Calculated properties

(101)-oriented tetragonal Au4Er surface in #87, 3.5-Å-thick slab by PBEsol → mean density of states in a window of roughly ±0.2 eV centred on E_F 1.713 states/eV per atom, near-E_F spin polarization -85.49 %, largest on-site spin moment 2.534 μ_B
rhombohedral Co3Rh2 in #166 by SevenNet-0 (machine-learned potential) → volume per atom 12.2 Å3/atom
orthorhombic IrW in #65 by r2SCAN → volume per atom 15.1 Å3/atom [expt.: IrW (Pmma): volume = 14.78 Å³/atom (diffraction)]
tetragonal In2PdZr in #123 by rev-vdW-DF2 (remark: doubtful: it includes the strain energy of another functional's geometry) → formation energy per atom -0.43 eV atom⁻¹
orthorhombic GaIn5P3Sb3 in #25 by PET-MAD-S 1.6 (machine-learned potential) → formation energy per atom -0.27 eV atom⁻¹
(001)-oriented monoclinic BeLiN surface in #14, 4.7-Å-thick slab by r2SCAN → electron affinity 3.58 eV
tetragonal Au2Sn in #139 by HSE12s → mean density of states in a window of roughly ±0.2 eV centred on E_F 0.267 states/eV per atom, average Fermi velocity 12.45 10⁵ m/s
Zr4GaSi in I422, neutral Zr interstitial, 24-atom cell by r2SCAN+D3(BJ) → mean density of states in a window of roughly ±0.4 eV centred on E_F 0.625 states/eV per atom
triclinic CKN6O2 in #2, P-for-C substitution, sublattice concentration 1/4 by r2SCAN (remark: doubtful) → calculated largest gap near E_F 1.271 eV
(010)-oriented orthorhombic O3SiZn surface in #30, 14.4-Å-thick slab by PBEsol → specific surface energy 0.97 J m⁻²
tetragonal Co4Ga5Rh in #123 by PET-OMat-S (machine-learned potential) → isotropic shear modulus μ (Hill approximation) 59.44 GPa, Hill-averaged Young's modulus 159.8 GPa, C11 207.9 GPa, C12 157.4 GPa, C13 143.5 GPa, C33 229.8 GPa
orthorhombic HfIrMn3Ti3 in #47 by r2SCAN (remark: doubtful) → net magnetic moment μ 0.19 μB per atom
rhombohedral Cr3HfN7Ti3 in #160 by PBEsol → a-axis lattice constant 3.006 Å, cell length c 49.60 Å
tetragonal CaPt4Si2 in #136, neutral Si self-interstitial, 28-atom simulation cell, with respect to the elemental phases by AM05 (remark: doubtful: it includes the strain energy of another functional's geometry) → energy of formation 1.57 eV
Ta2Nb9 in C2/m, (001) surface, 6.2 Å film by r2SCAN → vacuum work function 3.72 eV
tetragonal Ga9ScY2 in #123 by PBEsol → mean density of states in a window of roughly ±0.4 eV centred on E_F 0.380 states/eV per atom
AgAsO3 in C2/m by PBEsol → calculated band gap E_g 0.29 eV
MnP-type PdSi in #62, Ge-for-Pd substitution, sublattice concentration 1/16 by r2SCAN → mean density of states in a window of roughly ±0.4 eV centred on E_F 0.312 states/eV per atom
(110)-oriented tetragonal ordered Ba0.25Sr0.75S surface in #123, 15.2-Å-thick slab by HISS (remark: doubtful: it includes the strain energy of another functional's geometry) → specific surface energy 0.38 J m⁻²
(010)-oriented orthorhombic Al6Fe5Ni surface in #65, 12.1-Å-thick slab by PET-OMat-S (machine-learned potential) → specific surface energy 1.94 J m⁻²
(010)-oriented monoclinic Cu3Ni2Pt surface in #8, 6.5-Å-thick slab by HSE03 (remark: doubtful: it includes the strain energy of another functional's geometry) → specific surface energy 1.10 J m⁻²
hexagonal MoN3Ta2 in #187, neutral N vacancy defect (next to 6 Ta), 24-atom simulation cell, with respect to the elemental phases by PET-OMAD-S (machine-learned potential) → energy of formation 3.88 eV
(010)-oriented monoclinic Al3GaInSb5 surface in #8, 4.4-Å-thick slab by PBEsol → electron affinity 3.76 eV
orthorhombic NiO3Se in #62 by r2SCAN+rVV10 (remark: not the ground state) → largest on-site spin moment 1.708 μ_B [expt.: ordered moment = 2.11 μB (for Ni, 2.3 K, neutron powder diffraction)]